Compound & Symmetry & System & Theory & Remark & Result & experimental value \\
\hline
In4TeSe2S & P3m1 & -3.6% uniaxial strain along [1-100] & PBEsol+D3 & - & calculated bandgap 0.00 eV & - \\
SnCuAg2 & Pm & - & PET-MAD-S 1.6 (machine-learned potential) & - & softest optical mode frequency at q = 0 (negative if unstable) 34.18 cm-1 & - \\
MnBr2 & C2/m & - & DFT-LDA & - & highest spin moment of any atom 4.481 Bohr magnetons & MnBr2 (trigonal, P-3m1): ordered moment = 5 μB (for Mn, 1.35 K) \\
WTaC2 & P4/mmm & +3.6% biaxial strain in the (100) plane & GGA-PBE & - & mean atomic volume 11.4 Å3/atom & - \\
SnSi6C7 & R3m & -1.5% uniaxial strain along [11-20] & GGA-PBE & - & mean atomic volume 11.2 Å3/atom & - \\
Al3Ga2P5 & I-4m2 & at 1.5 GPa & GGA-PBE & without LO-TO splitting & ω_max(Γ) 467 cm-1 & - \\
Fe11AgO17 & Cm & - & PBE+U & - & net magnetic moment μ 0.17 μ_B/atom & - \\
NbTaLiNaO6 & R3 & +1.5% biaxial strain in the (0001) plane & GGA-PBE & - & average electron effective mass 1.15 m_0 & - \\
LuVHg & I4mm & - & r2SCAN meta-GGA & not the ground state & average DOS within approximately ±0.2 eV of the Fermi level 0.383 states/eV per atom; ⟨vF⟩ 3.185 10⁵ m/s; spin polarisation near the Fermi level -41.30 %; highest spin moment of any atom 2.806 Bohr magnetons & - \\
ZrO2 & P42/nmc & -1.5% biaxial strain in the (110) plane & B3LYP & - & calculated bandgap 5.94 eV & unstrained ZrO2 (tetragonal, P42/nmc): band gap = 5.8 eV \\
wurtzite MgTe & P63mc & - & SevenNet-l3i5 (machine-learned potential) & - & mean atomic volume 34.5 Å3/atom & volume = 33.00 Å³/atom (diffraction) \\
SbVCl4I4 & Pmmm & +1.5% shear strain between [100] and [001] & PBE+D3(BJ) & - & net magnetic moment μ 0.09 μ_B/atom & - \\